DFT results

GeSi2N4 [R3m], at 8 GPa
functional: TPSS
electron band mass: 0.36 m_e

Zr2VW3 [Cmmm]
functional: GGA-PBE
V/N: 17 Å³ per atom

chalcopyrite AgGaSe2
functional: HSEsol
computed band-gap energy: 1.2 eV
experimental value: band gap 1.7 eV (optical absorption edge)

pyrite-type MgF2
functional: HSEsol
computed band-gap energy: 9.2 eV
experimental value: MgF2 (P42/mnm): optical gap 11.8 eV (single crystal, approximate one-photon absorption edge)

orthorhombic PtSi [Pnma], +1% uniaxial strain along [010]
functional: GGA-PBEsol
V/N: 15 Å³ per atom
experimental value: unstrained PtSi (Pnma): volume 14.95 Å³/atom (diffraction)

Cd2Zn2TeSe3 [Fmm2]
functional: GGA-PBE
length of lattice vector a: 8.531 angstrom
b lattice parameter: 8.586 angstrom
lattice parameter c: 12.24 angstrom
theoretical density: 5.333 g cm⁻³
average distance from each atom to its closest neighbor: 2.572 angstrom

TiTaCr2C2 [P4mm]
functional: GGA-PBEsol
density of states within about 0.2 eV of the Fermi energy: 0.419 states/eV per atom

HfZrN [Pmn21]
functional: PET-OMAD-S (machine-learned potential)
remark: without LO-TO splitting
ω_max(Γ): 516 1/cm

HfZr2S6 [P-3m1]
functional: GGA-PBE
theoretical density: 5.022 g cm⁻³
average distance from each atom to its closest neighbor: 2.695 angstrom
length of lattice vector a: 4.419 angstrom
lattice parameter c: 10.82 angstrom
average distance from the S site to its 4 nearest neighbors: 2.706 angstrom

TiSiO4 [Cmmm], +0.8% biaxial strain in the (001) plane
functional: GGA-PBE
longest center-to-vertex distance in the Ti coordination polyhedron: 2.042 angstrom
relative change in the (001) interplanar spacing: -0.437 %

ZnTa2O6 [C2/m], at 20 GPa
functional: CHGNet 0.3.0+D3(BJ) (machine-learned potential)
V/N: 11 Å³ per atom
experimental value: ZnTa2O6 (Pbcn) at ambient pressure: volume 11.32 Å³/atom (diffraction)

LuHfCr7 [R-3m]
functional: GGA-PBE
highest spin moment of any atom: 0.000 μ_B